DFT (PBEsol) gives tetragonal SrRuRhP2 (space group I-4m2, tetragonal) an average volume per atom of 17.9 Å³/atom. MEAM (force field) predicts that trigonal NiAl5 (space group P-3m1, trigonal) has an average volume per atom of 15.3 Å³/atom. rev-vdW-DF2 predicts that orthorhombic TlBr has an average volume per atom of 33.6 Å³/atom. Experimentally, TlBr (Pm-3m) has a volume of 31.52 Å³/atom (diffraction). HSE06 hybrid DFT gives orthorhombic Pb2Cd6Se4TeS3 (space group Fmm2, orthorhombic) an average volume per atom of 30.9 Å³/atom. Stillinger-Weber (force field) predicts that trigonal Cd2Zn4S5Te (space group P3, trigonal) has an average volume per atom of 22.9 Å³/atom. PET-OMat-S (machine-learned potential) gives orthorhombic Ta4NbGe (space group Amm2, orthorhombic) an average volume per atom of 17.7 Å³/atom. EAM (force field) predicts that triclinic Fe4Co6NiPd5 (space group P-1, triclinic) has an average volume per atom of 12.5 Å³/atom. TM gives tetragonal MgAl2Se4 (space group I-42m, tetragonal) an average volume per atom of 24.6 Å³/atom. PET-OMAD-S+D3(BJ) (machine-learned potential) gives WMo2SSe5 (space group Cm) an average volume per atom of 18.3 Å³/atom. r2SCAN meta-GGA predicts that MoCo2Si3 (space group R3m) has an average volume per atom of 13.3 Å³/atom. PET-OMat-S (machine-learned potential) predicts that Pt10InGa5 (space group P2/m) has an average volume per atom of 15.8 Å³/atom. MACE-MPA-0 (machine-learned potential) predicts that rhombohedral TaRhCu3Ni (space group R3m, rhombohedral) has an average volume per atom of 12.7 Å³/atom. MACE-MPA-0 (machine-learned potential) gives triclinic Os2AlInO8 (space group P-1, triclinic) an average volume per atom of 11.1 Å³/atom. PET-OMat-S (machine-learned potential) gives orthorhombic Nb3VAu2 (space group Amm2, orthorhombic) an average volume per atom of 17.2 Å³/atom. HSE06 hybrid DFT gives orthorhombic Cs3RbCa2H8 (space group Amm2, orthorhombic) an average volume per atom of 23.1 Å³/atom. r2SCAN meta-GGA predicts that tetragonal LiAlSe2 (space group I-42d, tetragonal) has an average volume per atom of 23.1 Å³/atom. DFT (PBEsol) gives tetragonal Rb2TlFeO4 (space group I-4, tetragonal) (remark: not the ground state) an average volume per atom of 18.3 Å³/atom. r2SCAN meta-GGA predicts that monoclinic Mo2MnCr2Fe (space group C2/m, monoclinic) has an average volume per atom of 12.4 Å³/atom. MACE-MPA-0+D3(BJ) (machine-learned potential) predicts that Y4Cu4O4SeS3 (space group I4mm) has an average volume per atom of 15.1 Å³/atom. DFT (PBEsol) gives monoclinic Ba4N2ClI (space group C2/m, monoclinic) (remark: doubtful: it relaxed to a cell whose proportions differ from the given one's by over 8%) an average volume per atom of 28.6 Å³/atom. HSE06 hybrid DFT predicts that orthorhombic W2Ru5Cu (space group Amm2, orthorhombic) has an average volume per atom of 13.6 Å³/atom. DFT (PBEsol) predicts that rhombohedral Cd3Zn2SeTe4 (space group R3m, rhombohedral) has an average volume per atom of 30.4 Å³/atom. BEEF-vdW predicts that Ba3SrIr4 (space group Pm) has an average volume per atom of 30.9 Å³/atom. N12 predicts that Cs2Zn7CdP2As4 (space group Fmm2) has an average volume per atom of 22.4 Å³/atom.